When Ni substituting for Li in Li2CoTiO4 in C2/m (25% Ni) is calculated with r²SCAN, the net spin moment of the cell is 7 μB and the largest spin moment on one atom is 2.363 μB. When scandium at the zirconium position (Sc_{Zr}) in monoclinic ZrO₂ in P2₁/c (site fraction 1/8) is calculated with GGA-PBE, the lattice constant a is 5.224 Å, the lattice constant b is 5.226 Å, the lattice constant c is 5.352 Å, the mean distance from the doped site to its 7 nearest neighbours is 2.198 Å and the change in volume per atom is -0.261 %. We ran PBE+D3 on the (100) surface plane of Al₃P₂As in Imm2 (thickness t = 3.9 Å) and found that its theoretical smallest direct gap is 2.322 eV. We ran PET-OMat-S (machine-learned potential) on NaYAsBr in R3m and found that its formation energy is -1.36 eV/atom. We ran PBE+D3(BJ) on TiGePTe₂ in R3m and found that its bulk modulus is 42 GPa. When titanium oxide (TiO₂) in Fd3̄m is calculated with GGA-PBE, the lattice constant a is 8.404 Å. We ran HSE06@PBE on indium gallium phosphide (In₂GaP₃) in P3m1 and found that its theoretical band gap is 1.32 eV. When Sb2S3 in R-3m is calculated with PBE+D3(BJ), the volume is 23.6 Å³/atom. In experiments on Sb2S3 (Pnma), the volume is 24.36 Å³/atom (diffraction).